compound	symmetry	system	functional	remark	result	experimental value
ordered MgSe₀.₅S₀.₅	No. 166	-	r2SCAN+rVV10	-	net spin moment 0.00 Bohr magnetons per atom	-
Ca3WO6	P21/c	compare: structure	LDA	-	volume V calculated within the local density approximation (LDA) 12.25 Å^3/atom; formation energy in the local density approximation -3.180 eV/atom	volume 12.91 Å³/atom (diffraction), formation enthalpy -2933 kJ/mol (298 K)
Ba₃Pd₈Hg	No. 160	-	r2SCAN	-	mean atomic volume 21.0 Å^3/atom	-
BiMg₂Te₂	No. 164	-	HSE06	-	theoretical energy band gap 0.27 eV	-
Ba2Hf3O8	C2/m	-	an estimate of Ce³⁺'s light (r2SCAN+U ΔSCF and a learned potential's force constants)	-	predicted Stokes shift ΔS of the Ce³⁺ activator 0.37 eV; estimated PL linewidth of each Ce(III) doublet component at T = 300 K 245 meV	-
(111) PtSi₂ surface	No. 225	slab: large	BEEF-vdW, on RPBE's structures	-	adsorption energy ΔE_H calculated with the BEEF-vdW functional -0.26 eV; BEEF-vdW adsorption energy of CO -0.21 eV; BEEF-vdW adsorption energy difference E_ads(H) − E_ads(CO) -0.05 eV	-
(110) LiCuZnGeS₄ surface	No. 82	-	the study of adsorption in HSE06+D4 (starting from r2SCAN's structures)	-	HSE06-D4 adsorption energy of CO -0.78 eV	-
Hf5TlB8Bi	P3m1	-	PBEsol	-	formation energy -0.85 eV/atom	-
Th₇UCo₄Si₁₀	No. 38	-	r2SCAN	the magnetic order is undecided	maximum local moment m_max 2.20 μB; spontaneous magnetization 0.04 T; modulus of the electron spin polarization P(EF) 19 %; min(E_non-FM) − EFM 3 meV per magnetic atom	-
(110) Ba₄Ge₂Te₃ surface	No. 216	-	r2SCAN+rVV10	perhaps lowered by a distortion	surface formation energy 0.49 J/m²	-
CdBeSe₂	No. 122	-	r2SCAN+rVV10	-	ρ 5.30 g/cm^3; E_coh 3.47 eV/atom	-
Sc₃Mo₂Pb₂B₈	No. 187	-	r2SCAN	-	mean atomic volume 12.4 Å^3/atom	-
CsCeZnS₃	No. 63	-	HSE06	-	theoretical direct gap Eg^dir 3.38 eV; theoretical E_gap with SO coupling 3.33 eV	-
(012) NaLiTeS₃ surface	No. 14	-	r2SCAN	-	surface formation energy 0.24 J/m²	-
(102) CuHgBeAlTe₄ surface	No. 82	-	r2SCAN+rVV10	-	surface formation energy 0.45 J/m²	-
RbF·H2O	Pmma	-	r2SCAN	-	net spin moment 0.00 Bohr magnetons per atom	-